Simulation summary

According to hybrid DFT (HSE06), complex of strontium and an adjacent fourfold-coordinated vacancy in HfO₂ with Δμ(O) set to −1.9 eV has an energy depth of the first captured electron of 1.85 eV.

At the DFT (r2SCAN) level, the (101) facet of lithium lutetium oxide (LiLuO₂) (space group I4₁/amd) shows a surface energy σ of 1.01 J/m^2.

At the r2SCAN+rVV10 level, half-Heusler BiNiY (space group F4̄3m) shows a formation energy per atom of -0.77 eV/atom.

According to r2SCAN+rVV10, MgBa₃S₃Cl₂ (space group P6₃/mcm) has a formation energy per atom of -2.37 eV/atom.

At the DFT (r2SCAN) level, calcium telluride (CaTe) (space group P6₃/mmc) shows an atomic volume of 32.8 Å3/atom. Experimentally, CaTe (Fm-3m) has a volume of 31.93 Å³/atom (diffraction).

At the RPBE level, the (102) facet of scandium ruthenium osmium phosphide (Sc₃RuOs₂P₃) (space group Amm2) shows a RPBE activation energy for N₂ dissociation from the gas phase of 0.86 eV, an activation barrier E_a for N₂(ads) dissociation calculated with the RPBE functional of 1.15 eV, a transition-state energy E_TS for dissociative adsorption of N₂ with the RPBE functional of 0.86 eV, a RPBE molecular adsorption energy of N₂ of -0.29 eV and a RPBE energy of N₂ fragments coadsorbed on neighboring sites of 0.28 eV.

According to DFT (PBEsol), calcium magnesium silicide (CaMgSi) (space group P6₃/mmc) has a net magnetic moment μ of 0.00 Bohr magnetons per atom.

According to PET-MAD, by classical dynamics, cubic LaCoO3 (space group Pm-3m) (element: O, temperature: 1200, vacancies: 2) (remark: an upper limit) has a log10 O self-diffusivity (or upper limit) in MD simulations with a universal machine-learned force field at T = 1200 K and 2% O-site vacancy concentration of -7.94 cm²/s and a log₁₀ O-ion conductivity (or upper bound) at 1200 K with 2% O vacancies from MD with a universal interatomic potential of -2.44 S/cm.

At the HSE (32% exact exchange) level, the S defect in Al₃₂Ga₁₆N₄₈ (−1% strain) shows a formation energy ΔE_f from strain-free parent binaries of 25 meV per cation.

At the r2SCAN+rVV10 level, cesium zinc sulfide (Cs₂Zn₃S₄) (space group C222) shows an atomic volume of 24.9 Å3/atom.

At the PBE-D3 level, SiH(tBu)(iPr)(NMe2), 200 °C shows a saddle-point energy on oxide of 0.17 eV and a ΔE of reaction on oxide of -0.68 eV.

At the DFT (r2SCAN) level, LaTbNi2Si4 (space group Amm2) (remark: 4f moments left out) shows a net magnetic moment μ of 0.00 Bohr magnetons per atom.

At the DFT (r2SCAN) level, an intermetallic Pt₅AuSn₂(102) slab (space group I4mm) shows a surface energy σ of 1.11 J/m^2.

According to DFT (r2SCAN), barium tungsten oxide (Ba₃W₂O₉) (space group P6₃/mmc) has a formation energy per atom of -2.92 eV/atom.

At the r2SCAN+rVV10 level, ZrTe₂Se (space group P2₁/m) shows a formation energy per atom of -0.97 eV/atom.

According to hybrid DFT (HSE06), Ta₂ThO₄N₂ (space group C2/m) has a theoretical electronic band gap of 3.62 eV.